Simulation summary

Crystal	Space group	Functional	Result	observed
chalcopyrite CuAlSe₂	-	DFT-HSE06	calculated direct band gap 2.28 eV; calculated density 4.70 g/cm³; E_hull (compound itself excluded from the hull) -77 meV/atom	band gap = 2.67 eV (295 K), density = 4.69 g/cm³ (chalcopyrite, 298 K)
Li2CrO4	Fd-3m	DFT-PBEsol	calculated direct band gap 2.23 eV	-
KZnP	P2₁3, cubic	HSEsol	calculated direct band gap 2.25 eV; calculated density 3.19 g/cm³; E_hull (compound itself excluded from the hull) 102 meV/atom	-
KNaWO₂F₄	P4/nmm, tetragonal	DFT-HSE06	calculated direct band gap 4.07 eV	-
AgAlSnSe₄	I4̄, tetragonal	HSEsol	calculated direct band gap 2.07 eV; calculated density 5.12 g/cm³; E_hull (compound itself excluded from the hull) 7 meV/atom	-
CoCrO₄	F4̄3m, cubic	r2SCAN+U	calculated direct band gap 1.55 eV	-
PCl₅	Pbcm, orthorhombic	r2SCAN+D4	calculated direct band gap 2.98 eV	-
CuMoF₈	I4̄m2, tetragonal	r2SCAN+U	calculated direct band gap 1.87 eV	-
AgAsF₆	R3̄m, rhombohedral	DFT-HSE06	calculated direct band gap 5.34 eV	-
stannite Cu2ZnGeS4	I-42m	DFT-HSE06	calculated direct band gap 1.68 eV	band gap = 2.25 eV (stannite, 300 K, direct)
FeF₃	Im3̄, cubic	DFT-HSE06	calculated direct band gap 5.56 eV; calculated density 3.33 g/cm³	FeF3 (R-3c): density = 3.52 g/cm³ (293 K)
AgCoP₂Se₆	C2/c, monoclinic	r2SCAN+rVV10	calculated direct band gap 0.95 eV	-
CrWCl6	P-31m	r2SCAN+U+rVV10	calculated direct band gap 2.99 eV	-
NaBiHf₂O₆	R3, rhombohedral	DFT-HSE06	calculated direct band gap 4.62 eV; calculated density 8.44 g/cm³; E_hull (compound itself excluded from the hull) 20 meV/atom	-
K2NiF4-type Ca2GeO4	I4/mmm	DFT-HSE06	calculated direct band gap 5.70 eV	-
NaAgP2S6	P1	DFT-HSE06	calculated direct band gap 3.40 eV	-